Calculated properties

Compound & Symmetry & Method & Remark & Result & observed \\
\hline
ZnSrAs₂O₇ & P2₁/c, #14 & r2SCAN meta-GGA & - & calculated least direct gap 3.79 eV & - \\
bridgmanite (MgSiO₃) & - & r2SCAN meta-GGA & - & calculated least direct gap 6.97 eV & MgSiO3 (enstatite, Pbca): band gap 8.8 eV (300 K, normal-incidence specular reflectance) \\
CsPrS2 & R-3m & r2SCAN+rVV10 & 4f levels left out & calculated least direct gap 2.75 eV & - \\
Mg₃Sr₂H₁₀ & C2/m, #12 & r2SCAN meta-GGA & - & calculated least direct gap 3.74 eV & - \\
GeV4S8 & I-4m2 & r2SCAN meta-GGA & - & calculated least direct gap 0.22 eV & GeV4S8 (F-43m): band gap 0.3 eV (single crystal, dc resistivity) \\
SrBiMnFeO6 & R3 & r2SCAN+U & - & calculated least direct gap 1.74 eV; calculated band gap with spin-orbit coupling 1.50 eV & - \\
YLiSe₂ & R3̄m, #166 & r2SCAN meta-GGA & - & calculated least direct gap 3.14 eV & - \\
MoTe₂ & P6̄m2, #187 & r2SCAN+rVV10 & - & calculated least direct gap 1.16 eV; calculated band gap with spin-orbit coupling 0.98 eV & MoTe2 (2H, P63/mmc): band gap 0.88 eV (300 K, infrared measurement at ambient conditions); MoTe2 (P63/mmc): smallest direct gap 1.03 eV (room-temperature photoluminescence) \\